Simulation summary

With HISS, we obtain for Ga$_3$B$_4$P$_7$ (space group I$\bar{4}$m2) (-3% biaxial strain in the (100) plane) a volume per atom of 14.1 Å^3/atom.
In experiments on In2O3 (R-3c), the volume is 12.61 Å³/atom (diffraction). Calculations on In$_2$O$_3$ (space group C2/m) with MACE-MPA-0 (machine-learned potential) yield a volume per atom of 13.7 Å^3/atom.